K₂NaLaTc₂O₁₀ (No. 115) was studied in r2SCANh, where its mean atomic volume equals 16 A^3/atom.

Within DFT-r2SCAN, LiSiBO₄ (No. 82) is found to have a modulus of rigidity (G) of 77 GPa and an elastic modulus (E) of 184 GPa.

Within r2SCAN+rVV10, OsV₂S₆ (No. 193) is found to have a ΔHf of -0.9 eV/atom.

Be2Sn2AsP3 (C2) was studied in DFT-HSE06, where its computed band-gap energy equals 1.5 eV.

RhSnSbO₆ (No. 7) was studied in DD-r2SCANH with spin-orbit coupling, where its computed band-gap energy equals 2.1 eV.

tiemannite (mercury selenide) was studied in HSE06 with spin-orbit coupling, where its E_inv (HSE06, negative for inverted bands) equals -0.34 eV, its HSE06+SOC band gap equals 0.00 eV and its topological bandgap Eg,topo (HSE06) equals 0.00 eV.

Within DFT-HSE06, 2H-MoS2 (P63/mmc) is found to have a computed minimum direct band gap of 2.08 eV.

Within r2SCAN+U, GdFeO3 (Pnma) is found to have a mean atomic volume of 12 A^3/atom. Measurements on GdFeO3 (Pnma) find a volume of 11.50 Å³/atom (diffraction).

Sc₂TcCu (No. 225) (spin-orbit: if heavy) was studied in DFT-r2SCAN, where its phonon-limited resistivity at 300 K along the most conductive direction (r2SCAN, with any spin-orbit correction) equals 11.53 μΩ cm, its maximum-to-minimum directional resistivity ratio from r2SCAN with any spin-orbit coupling correction equals 1.00, its Ziman resistivity ρe-ph at T = 77 K (r²SCAN plus SOC correction, if any) equals 1.58 μΩ cm, its r2SCAN phonon-limited temperature coefficient of resistivity α at 300 K with any correction for spin-orbit coupling equals 0.371 % per K, its Drude relaxation time at 300 K equals 21.8 fs and its plasma energy ħω_p (r2SCAN) equals 4.42 eV.

pyrite-type tin dioxide was studied in DFT-HSE06, where its computed band-gap energy equals 2.7 eV. In the lab, SnO2 (phase not stated) shows a band gap of 3.5 eV (before swift heavy ion irradiation).

KHf₂Pt₂BiSb₂ (No. 156) was studied in DFT-r2SCAN, where its ΔHf equals -0.8 eV/atom.

Within DFT-r2SCAN, Mg₄Ta₂WO₁₂ (No. 148) (temperature: 300) is found to have a r2SCAN BTE lattice thermal conductivity along c at 300 K of 6.79 W/m-K.

Within DFT-r2SCAN, HfNbO₃N (100) (No. 4) is found to have an E_surf of 1.5 J/m2.

WRe8C (P3m1) was studied in DFT-r2SCAN, where its ρ_calc equals 20.15 g/cm3, its energy relative to competing phases equals 41 meV/atom, its cohesive energy Ec equals 7.59 eV/atom and its DOS(EF) equals 0.61 per eV per atom.

Within DFT-r2SCAN, Cs3Ge (P1) is found to have a total magnetic moment per atom of 0.0 Bohr magnetons per atom.

ZnSi₃ON₄ (No. 12) was studied in DFT-r2SCAN, where its mean atomic volume equals 11 A^3/atom.